{"compound": "Fe4CoPd2Ni", "space_group": "I4/mmm", "system": "(001) in-plane biaxial strain of +1.2%", "method": "PBEsol", "density of states within about 0.2 eV of the Fermi energy [states/eV per atom]": 0.795, "spin polarisation in the vicinity of the Fermi level [%]": -60.70, "max. atomic spin moment ms [μB]": 2.744, "spin-orbit-induced magnetic anisotropy energy (positive for an easy axis) [meV atom⁻¹]": 0.002, "magnetocrystalline anisotropy constant K (K > 0 for an easy axis) [MJ/m³]": 0.021, "local orbital moment on the most magnetic species [μB]": 0.058}
{"compound": "Li2CaAg2As2", "space_group": "R-3m", "method": "mBEEF", "density of states within about 0.2 eV of the Fermi energy [states/eV per atom]": 0.087}
{"compound": "Gd2B3C2", "space_group": "Cmmm", "method": "PBEsol", "density of states within about 0.2 eV of the Fermi energy [states/eV per atom]": 0.325, "spin polarisation in the vicinity of the Fermi level [%]": -5.77, "max. atomic spin moment ms [μB]": 6.925}
{"compound": "Ta3Ga4", "space_group": "Immm", "method": "PBEsol", "density of states within about 0.2 eV of the Fermi energy [states/eV per atom]": 0.507}
{"compound": "Cu8Pb", "space_group": "I4/mmm", "method": "r²SCAN", "density of states within about 0.2 eV of the Fermi energy [states/eV per atom]": 0.284}
{"compound": "Mn2IrIn", "space_group": "F-43m", "system": "constrained to the Mn2CoIn lattice", "method": "PBEsol", "density of states within about 0.2 eV of the Fermi energy [states/eV per atom]": 0.741, "mean Fermi speed [10⁵ m/s]": 1.690, "spin polarisation in the vicinity of the Fermi level [%]": 24.98, "max. atomic spin moment ms [μB]": 3.099}
{"compound": "FePdNi6", "space_group": "P-6m2", "method": "optB88-vdW", "density of states within about 0.2 eV of the Fermi energy [states/eV per atom]": 1.379, "spin polarisation in the vicinity of the Fermi level [%]": -76.43, "max. atomic spin moment ms [μB]": 2.816}
{"compound": "ScGe2", "space_group": "Cmcm", "system": "-0.8% biaxial strain in the (001) plane", "method": "PBEsol", "density of states within about 0.2 eV of the Fermi energy [states/eV per atom]": 0.372, "E_strain [meV atom⁻¹]": 1.227, "⟨σ∥⟩ (tension positive) [GPa]": -1.413}
{"compound": "MnRh2Ga", "space_group": "Fm-3m", "method": "PBEsol", "density of states within about 0.2 eV of the Fermi energy [states/eV per atom]": 0.633, "mean Fermi speed [10⁵ m/s]": 2.192, "spin polarisation in the vicinity of the Fermi level [%]": 86.67, "Voigt–Reuss–Hill shear modulus [GPa]": 99.00, "Hill-averaged Young's modulus [GPa]": 257.7, "single-crystal elastic constant C11 [GPa]": 306.5}
{"compound": "NaSrSnBiO6", "space_group": "F-43m", "method": "r²SCAN", "remark": "doubtful", "density of states within about 0.2 eV of the Fermi energy [states/eV per atom]": 0.181}
{"compound": "La3Cu2Ga2", "space_group": "C2/m", "method": "PBEsol", "density of states within about 0.2 eV of the Fermi energy [states/eV per atom]": 0.960}
{"compound": "La2CoNiC", "space_group": "P4/mmm", "method": "r²SCAN+rVV10", "density of states within about 0.2 eV of the Fermi energy [states/eV per atom]": 0.543}
{"compound": "D03 Fe3Ge", "system": "+1.5% strain applied along the [111] axis", "experiment": "unstrained Fe3Ge (Pm-3m): ordered moment 2.2 μB (for Fe, by magnetisation measurements)", "method": "WC", "density of states within about 0.2 eV of the Fermi energy [states/eV per atom]": 0.750, "mean Fermi speed [10⁵ m/s]": 2.858, "spin polarisation in the vicinity of the Fermi level [%]": -21.77, "max. atomic spin moment ms [μB]": 2.560, "E_strain [meV atom⁻¹]": 2.608, "σ_uniaxial (tensile > 0) [GPa]": 4.866}
{"compound": "Nb5W4", "space_group": "I4/mmm", "system": "-1.5% biaxial strain in the (001) plane, other dimensions held", "method": "PBEsol", "density of states within about 0.2 eV of the Fermi energy [states/eV per atom]": 0.707, "E_strain [meV atom⁻¹]": 14.54, "⟨σ∥⟩ (tension positive) [GPa]": -8.799}
{"compound": "Ti5MoRu4", "space_group": "P4/mmm", "system": "+4.5% shear deformation between [001] and [110]", "method": "r²SCAN", "density of states within about 0.2 eV of the Fermi energy [states/eV per atom]": 0.500, "E_strain [meV atom⁻¹]": 6.899, "shearing stress [GPa]": 3.400}
{"compound": "Au4In3Sb3", "space_group": "P3m1", "system": "+1% biaxial strain in the (0001) plane", "method": "r²SCAN", "density of states within about 0.2 eV of the Fermi energy [states/eV per atom]": 0.348, "E_strain [meV atom⁻¹]": 1.288, "⟨σ∥⟩ (tension positive) [GPa]": 0.950}
{"compound": "Mn2Ni3", "space_group": "I4/mmm", "method": "BEEF-vdW", "remark": "not the ground state", "density of states within about 0.2 eV of the Fermi energy [states/eV per atom]": 0.879, "spin polarisation in the vicinity of the Fermi level [%]": -48.25, "max. atomic spin moment ms [μB]": 3.472}
{"compound": "double perovskite Cs2NaSmCl6", "system": "at 2 gigapascals", "method": "r²SCAN", "density of states within about 0.2 eV of the Fermi energy [states/eV per atom]": 0.826, "spin polarisation in the vicinity of the Fermi level [%]": 100, "max. atomic spin moment ms [μB]": 4.970}
{"compound": "Tl2CrF6", "space_group": "P-3m1", "method": "TM", "remark": "doubtful: the cell isn't fully relaxed", "density of states within about 0.2 eV of the Fermi energy [states/eV per atom]": 0.299, "spin polarisation in the vicinity of the Fermi level [%]": 99.99, "max. atomic spin moment ms [μB]": 1.891}
{"compound": "Zr2Ag2Tl3Sn", "space_group": "Fmmm", "method": "LDA", "density of states within about 0.2 eV of the Fermi energy [states/eV per atom]": 0.433}
{"compound": "CsMg2Pb2As3", "space_group": "Pmmm", "method": "revTPSS", "density of states within about 0.2 eV of the Fermi energy [states/eV per atom]": 0.135}
{"compound": "TaW5Cr", "space_group": "Fmm2", "method": "PBEsol", "density of states within about 0.2 eV of the Fermi energy [states/eV per atom]": 0.497, "Voigt–Reuss–Hill shear modulus [GPa]": 134.3, "Hill-averaged Young's modulus [GPa]": 349.9, "νH": 0.303, "longitudinal acoustic velocity (polycrystalline average) [km s⁻¹]": 5.162, "transverse acoustic velocity vT in polycrystalline form [km s⁻¹]": 2.747}
{"compound": "HfNiSi2", "space_group": "Pmn2_1", "system": "constrained to the NiPtSi2 lattice", "method": "PBEsol", "density of states within about 0.2 eV of the Fermi energy [states/eV per atom]": 0.304}
{"compound": "D019 MoCo3", "method": "r²SCAN", "density of states within about 0.2 eV of the Fermi energy [states/eV per atom]": 0.672, "spin polarisation in the vicinity of the Fermi level [%]": 18.83, "max. atomic spin moment ms [μB]": 0.830}